According to DFT (r2SCAN), Pb6S5Se (C2/m, #12) has a volume of 27 A^3/atom.

According to DFT-PBE, CuGe3Te4 (Cmmm, #65) (under 6 GPa pressure) has a maximum distance from Cu to its first-shell neighbors of 2.770 Å and a relative change in volume ΔV/V0 of -8.728 %.

According to DFT (r2SCAN), NbP2 (C2/m, #12) (remark: doubtful: it includes the strain energy of another functional's geometry) has an E_form of -0.7 eV atom⁻¹.

According to DFT-PBEsol, an atomically thin sheet of Zr4S5Te2Se has a theoretical Eg of 0.0 eV.

At the HSEsol level, TiSiO4 (P-6m2) (+2% uniaxial strain along [1-100]) shows a theoretical Eg of 5.7 eV.

At the optB88-vdW level, AuNiSn2 (P3m1, #156) shows a density of electronic states g(E) within roughly 0.4 eV on either side of the Fermi level of 0.425 states/eV per atom.

At the PET-OMAD-S (machine-learned potential) level, Sc4In3N7 (R-3m, #166) (biaxial ε∥ = +2%, (0001) plane) shows a volume of 12 A^3/atom.

At the DFT-PBEsol level, cubic perovskite KNiF3 (biaxial ε∥ = +1.6%, (001) plane) (remark: doubtful) shows an E_strain of 2.671 meV/atom and an average of the two in-plane principal stresses (tension taken as positive) of 2.643 GPa.

According to DFT-PBEsol, Zn4ZrP2As2 (P4/mmm, #123) (+2% biaxial (001) strain at constant perpendicular cell length) has a density of electronic states g(E) within roughly 0.2 eV on either side of the Fermi level of 0.169 states/eV per atom, an E_strain of 8.311 meV/atom and an average of the two in-plane principal stresses (tension taken as positive) of 3.510 GPa.

According to DFT (r2SCAN), Ru5Pt (Pmmn, #59) (biaxial ε∥ = +1.5%, (001) plane) has a density of electronic states g(E) within roughly 0.4 eV on either side of the Fermi level of 0.959 states/eV per atom, an E_strain of 11.77 meV/atom and an average of the two in-plane principal stresses (tension taken as positive) of 9.122 GPa.

At the PBEsol+SOC level, YSc (P-6m2, #187) (biaxial ε∥ = +2.4%, (0001) plane) shows a theoretical Eg of 0.0 eV.

According to GW (G0W0@PBE), MgZnO2 (C2/m, #12) has a theoretical minimum vertical band gap of 3.987 eV. In experiments on MgZnO2 (alloy, P63mc), the band gap is 4.5 eV (film).

At the DFT-PBEsol level, MnWSb2 (P-3m1) (at 3 GPa) shows a largest local spin magnetic moment μ_spin of 2.689 μB.

According to DFT (r2SCAN), GaAlSb2 (P-4m2, #115) (remark: doubtful) has a mean electronic dielectric constant ε∞ of 12.53.

At the vdW-DF-cx level, Li4PCl (R-3m, #166) (biaxial ε∥ = -1.5%, (0001) plane) shows a volume of 18 A^3/atom.

At the PW91 level, CuSbF4 (Cmmm, #65) shows a volume of 15 A^3/atom.

According to PBE+D3(BJ), AlOCl (Pmmn, #59) (-2% [100] uniaxial strain) has a frequency of the lowest Γ-point optical mode (negative values denote imaginary frequencies) of 122.2 cm-1.

At the DFT (LDA) level, an atomically thin sheet of PdTaNbSe6 (biaxial in-plane strain ε = +2.4%) shows an average nearest-neighbor distance of 2.513 Å, a geometric thickness (center to center of the outermost atoms) of 3.816 Å, a shortest center-to-vertex distance in the Pd coordination polyhedron of 2.434 Å and a maximum distance from Pd to its first-shell neighbors of 2.450 Å.

According to DFT (LDA), CuPt-type InGaAs2 (biaxial ε∥ = +1.2%, (0001) plane) has a volume of 25 A^3/atom.

According to revPBE, IrCo3Si4 (R3) has an E_form of -0.5 eV atom⁻¹.

According to PW91, an atomically thin sheet of Bi2InSbTe6 (biaxial in-plane strain ε = +0.5%) (remark: doubtful) has an EA of 5.0 eV.

According to DFT (LDA), MoVS4 (P-6m2) (at 1.5 GPa) has a theoretical Eg of 0.0 eV.

At the DFT-PBE level, Si4C3Ge (P-43m, #215) shows an E_form of 0.2 eV atom⁻¹.

At the DFT-PBEsol level, Zr3HfO8 (I-42m, #121) (remark: doubtful) shows a harmonic mean of the directional hole effective masses of 1.608 m0.